Ta2O5 in Pbam
functional: MACE-MPA-0 (machine-learned potential)
remark: doubtful: it relaxed to a cell whose proportions differ from the given one's by over 8%
average volume per atom: 17.4 Å3/atom
measured: Ta2O5 (Pmmm): volume 12.73 Å³/atom (diffraction)